Calculated properties

[DFT (PBEsol)] Cd₂B₅O₉I·H₂O (space group P1): volume = 10.6 Å³/atom
[r2SCAN+D4] ClLuSe (space group Pmmn): volume = 27.4 Å³/atom
[r2SCAN+D4] CdMoO₆Te (space group P4̄2₁m): calculated band gap = 3.52 eV; vs lab value: band gap 3.59 eV (tetragonal)
[the Bethe-Salpeter equation (on r2SCAN's bands)] sulvanite-type Cu3TaSe4 (space group P-43m): binding energy of the lowest singlet exciton by the Bethe-Salpeter equation = 0.305 eV, separation of the lowest singlet from the first that isn't dark = 24 meV, height of the lowest singlet exciton above the lowest triplet = 123.6 meV
[r2SCAN meta-GGA] BaTc₄P₂ (barium technetium phosphide) (space group Cmmm): density = 7.50 g/cm³, energy above competing phases = 52 meV/atom, cohesive energy = 5.45 eV/atom, states at Fermi level = 0.75 per eV per atom
[r2SCAN meta-GGA] Ca2ReH6 (space group Fm-3m): density = 4.61 g/cm³, energy above competing phases = 11 meV/atom, cohesive energy = 3.33 eV/atom, states at Fermi level = 0.62 per eV per atom
[r2SCAN meta-GGA] In₂Ga₄O₉ (indium gallium oxide) (space group P3̄c1): formation energy = -1.96 eV/atom
[r2SCAN+D4] HgWO4 (space group C2/c): calculated least direct gap = 3.01 eV
[HSE06 hybrid DFT] Li₂HgSnSe₄ (lithium mercury tin selenide) (space group I4̄2m): volume = 26.2 Å³/atom
[r2SCAN+rVV10] Zr6MnTe2 (space group P-62m): volume = 21.4 Å³/atom
[HSE06 hybrid DFT] Li₂TiF₆ (lithium titanium fluoride) (space group P4₂/mnm): calculated band gap = 6.79 eV
[r2SCAN meta-GGA] HfH (space group R3m): net magnetic moment = 0.00 μB/atom
[r2SCAN+rVV10] Li3NbO4 (space group P21/m): volume = 9.4 Å³/atom; vs lab value: Li3NbO4 (C2/m): volume 9.48 Å³/atom (300 K, diffraction)
[isotropic Eliashberg theory in PBEsol] LuMgIn2 (space group Cmcm): superconducting temperature by isotropic Eliashberg theory = 0.0 K
[optB86b-vdW] Cd₅I₂Se₄ (space group Pm): volume = 31.7 Å³/atom
[r2SCAN, for one domain at 0 K] ordered Na₀.₆₂₅Li₀.₃₇₅NbO₃ (space group R3): size of the longitudinal piezoelectric coefficient d along c = 13.0 pC/N